DFT results

At the PBEsol level, TaMoN (P4/nmm) shows a density of electronic states g(E) within roughly 0.2 eV on either side of the Fermi level of 0.253 states/eV per atom.

According to r²SCAN+SOC, a PbSiGe2(1 0 0) slab (#31) (10.5 Å thick layer) (remark: doubtful) has a density of electronic states g(E) within roughly 0.2 eV on either side of the Fermi level of 0.111 states/eV per atom.

At the PBE level, tetragonal SnO shows a density of electronic states g(E) within roughly 0.2 eV on either side of the Fermi level of 0.036 states/eV per atom.

According to PBE, the (001) surface of In (I4/mmm) (9.1 Å film) (remark: doubtful) has a density of electronic states g(E) within roughly 0.2 eV on either side of the Fermi level of 0.564 states/eV per atom.

According to revPBE, a Pd(1 1 1) slab (#225) (4.6 Å thick layer) has a density of electronic states g(E) within roughly 0.2 eV on either side of the Fermi level of 2.418 states/eV per atom.

According to WC, FeTiB2 (#31) (remark: not the ground state) has a density of electronic states g(E) within roughly 0.2 eV on either side of the Fermi level of 0.602 states/eV per atom, a spin polarization near E_F of 5.91 % and a maximum spin magnetic moment on a single atom of 1.260 Bohr magnetons.

According to LDA, a NiPdGe2(1 0 0) slab (#31) (3.5 Å thick layer) has a density of electronic states g(E) within roughly 0.2 eV on either side of the Fermi level of 0.649 states/eV per atom.

At the PBEsol level, a Ta2B(0 0 1) slab (#60) (8.4 Å thick layer) shows a density of electronic states g(E) within roughly 0.2 eV on either side of the Fermi level of 0.717 states/eV per atom.

According to PBEsol, the (001) surface of ZrTi4N5 (Immm) (7.6 Å film) has a density of electronic states g(E) within roughly 0.2 eV on either side of the Fermi level of 0.519 states/eV per atom.

At the LDA level, body-centered cubic Nb shows a density of electronic states g(E) within roughly 0.2 eV on either side of the Fermi level of 1.553 states/eV per atom and an avg. Fermi velocity v_F of 5.512 10⁵ m/s.

According to PBEsol, a Nb2CN(11-20) slab (#156) (9.8 Å thick layer) has a density of electronic states g(E) within roughly 0.2 eV on either side of the Fermi level of 0.571 states/eV per atom.

At the PBEsol level, a Pd2RhIr(0 1 0) slab (#12) (4.1 Å thick layer) shows a density of electronic states g(E) within roughly 0.2 eV on either side of the Fermi level of 1.847 states/eV per atom.

At the PBEsol level, a Ni2MnGe2(0 0 1) slab (#63) (5.0 Å thick layer) shows a density of electronic states g(E) within roughly 0.2 eV on either side of the Fermi level of 1.008 states/eV per atom, a spin polarization near E_F of -32.92 % and a maximum spin magnetic moment on a single atom of 3.360 Bohr magnetons.

At the r2SCAN level, an Al3Hf2(1 0 0) slab (#43) (9.5 Å thick layer) shows a density of electronic states g(E) within roughly 0.2 eV on either side of the Fermi level of 0.644 states/eV per atom.

At the PBE level, the (001) surface of CdSe (Fm-3m) (17.2 Å film) (remark: doubtful) shows a density of electronic states g(E) within roughly 0.2 eV on either side of the Fermi level of 0.193 states/eV per atom.

At the BLYP level, GaRu3 (#194) shows a density of electronic states g(E) within roughly 0.2 eV on either side of the Fermi level of 1.407 states/eV per atom, a spin polarization near E_F of 11.90 % and a maximum spin magnetic moment on a single atom of 0.221 Bohr magnetons.

According to LDA, HfTiC2 (R-3m) has a density of electronic states g(E) within roughly 0.2 eV on either side of the Fermi level of 0.150 states/eV per atom.

At the PBEsol level, the (100) surface of Sc3CoC4 (Immm) (3.4 Å film) shows a density of electronic states g(E) within roughly 0.2 eV on either side of the Fermi level of 0.846 states/eV per atom.

At the PBE level, the (10-10) surface of TaMoN2 (P-3m1) (5.0 Å film) (remark: doubtful) shows a density of electronic states g(E) within roughly 0.2 eV on either side of the Fermi level of 0.380 states/eV per atom.

According to AM05, an Al2CuPt(0 0 1) slab (#4) (4.8 Å thick layer) has a density of electronic states g(E) within roughly 0.2 eV on either side of the Fermi level of 0.347 states/eV per atom.

According to SCAN, Mn2CsP2 (#139) has a density of electronic states g(E) within roughly 0.2 eV on either side of the Fermi level of 0.496 states/eV per atom, a spin polarization near E_F of -39.52 % and a maximum spin magnetic moment on a single atom of 2.237 Bohr magnetons. Experiment gives it an ordered moment of 2.94 μB (for Mn, at 3.5 K, by neutron diffraction, on a powder).

According to LDA, a Ti2N(0 0 1) slab (#141) (6.5 Å thick layer) has a density of electronic states g(E) within roughly 0.2 eV on either side of the Fermi level of 0.694 states/eV per atom.

At the PBE level, a fct PtCo(1 1 0) slab (9.4 Å thick layer) shows a density of electronic states g(E) within roughly 0.2 eV on either side of the Fermi level of 1.391 states/eV per atom, a spin polarization near E_F of -70.06 % and a maximum spin magnetic moment on a single atom of 2.022 Bohr magnetons.

According to LDA, C11b AlCr2 (#139) has a density of electronic states g(E) within roughly 0.2 eV on either side of the Fermi level of 0.896 states/eV per atom and an avg. Fermi velocity v_F of 2.585 10⁵ m/s.